Calculated properties

Calculations on tetragonal Rb2HfCl4Br2 (I4/m, #87) with GGA-PBEsol (remark: without LO-TO splitting) yield a highest zone-center phonon frequency of 308 cm⁻¹.
Calculations on orthorhombic Ag2ZnSiS2Se2 (Fmm2, #42) with DD-RSH-CAM+SOC yield a calculated band gap of 1.90 eV.
With HSE, we obtain for orthorhombic Fr2PdPtO4 (Amm2, #38) a formation energy of -0.77 eV per atom.
With GGA-PBEsol, we obtain for tetragonal Hf3ZrGe4Sb4 (I4mm, #107) a volume of 20.3 Å³ per atom.
Calculations on CaAgCdSi2 (I-4m2) with GGA-PBEsol yield a bulk modulus of 78 GPa.
With PBEsol0+SOC, we obtain for orthorhombic ordered GaAs0.5P0.5 (Cmmm, #65) a highest zone-centre vibration of the computed cell of 400.7 cm⁻¹ and an energy of mixing from GaAs and GaP in the P42/mnm structure of 3.821 meV/atom.
Calculations on InGa2SbAs2 (Cm) with r²SCAN yield a mean distance from the Sb site to its 4 nearest neighbours of 2.682 Å.
Calculations on rhombohedral ordered CaS0.5Se0.5 (R-3m, #166) (uniaxially strained by +1.5% along [0001]) with LDA yield an energy relative to the unstrained cell of 1.325 meV/atom and a uniaxial stress, positive in tension of 1.244 GPa.
With GGA-PBEsol, we obtain for Zr3Mn3Co3Si2Ge (Imm2) a volume of 12.9 Å³ per atom.
Calculations on monoclinic HgZnSeS (Cc, #9) (+2.4% [010] uniaxial strain, lateral dimensions fixed) with Stillinger-Weber (force field) (remark: without LO-TO splitting) yield a highest zone-center phonon frequency of 423 cm⁻¹.
With rev-vdW-DF2, we obtain for hexagonal MgSn2 (P-62m, #189) (keeping the MgIn2 lattice) a calculated band gap of 0.00 eV.
With HSEsol, we obtain for Pt8NiPd (P4/m) (+1.6% biaxial strain in the (001) plane) (remark: doubtful) an energy relative to the unstrained cell of 6.532 meV/atom and a mean in-plane stress, positive in tension of 3.859 GPa.
With r2SCAN-L, we obtain for SrBeSbH (P3m1) a volume of 19.1 Å³ per atom.
Calculations on orthorhombic DyWO4 (Cmmm, #65) with GGA-PBEsol yield a formation energy of -2.62 eV per atom.
Calculations on Ti4AsSiN2 (P-6m2) with HSE yield an elastic constant C33 of 379.5 GPa, an elastic constant C44 of 160.2 GPa, a Poisson's ratio (Hill average) of 0.272, a longitudinal speed of sound in a polycrystal of 7.930 km/s, a transverse speed of sound in a polycrystal of 4.436 km/s and an elastic Debye temperature of 635.4 K.
Calculations on ScPdSi (P63/mmc) with PET-MAD-S 1.6 (machine-learned potential) yield a volume of 16.5 Å³ per atom.
Measurements on unstrained InN (P63mc) find a volume of 15.39 Å³/atom (diffraction). With SevenNet-l3i5 (machine-learned potential), we obtain for rock-salt indium nitride (uniaxially strained by +3% along [110]) a volume of 13.3 Å³ per atom.
Calculations on rhombohedral Cd3SnS3Te (R3m, #160) (keeping the Cd3ZnS3Te lattice) with HSE yield a lowest optical phonon at the zone centre (negative if imaginary) of 43.77 cm⁻¹.
Calculations on trigonal ordered In0.25Ga0.75P (P3m1, #156) (-3.6% biaxial (10-10) strain at constant perpendicular cell length) with GGA-PBEsol (remark: doubtful) yield a static dielectric constant of 12.0.
With HSE, we obtain for tetragonal FeCu4S4 (I-42m, #121) (uniaxially strained by +3% along [001]) a volume of 17.4 Å³ per atom.
Calculations on trigonal CaZrTeO6 (P312, #149) with GGA-PBEsol yield an elastic constant C33 of 100.2 GPa, an elastic constant C44 of 39.36 GPa, a Poisson's ratio (Hill average) of 0.296, a longitudinal speed of sound in a polycrystal of 5.790 km/s, a transverse speed of sound in a polycrystal of 3.116 km/s and an elastic Debye temperature of 433.5 K.
Calculations on orthorhombic WTi3 (Cmmm, #65) with rev-vdW-DF2 yield a density of states within about 0.2 eV of the Fermi level of 1.881 states/eV per atom and a mean Fermi velocity of 2.342 10⁵ m/s.
Calculations on monoclinic Ba4YLu3O10 (C2, #5) with HSE yield a highest zone-centre vibration of the computed cell of 653.2 cm⁻¹ and an energy of mixing from Ba2Lu2O5 and Ba2Y2O5 in the Ima2 structure of -1.654 meV/atom.
Calculations on GaIn4AsN4 (Cm) with r²SCAN yield a density of states within about 0.4 eV of the Fermi level of 0.075 states/eV per atom, a highest zone-centre vibration of the computed cell of 599.4 cm⁻¹ and an energy of mixing from GaIn4N5 and GaIn4As5 in the Imm2 structure of 111.6 meV/atom.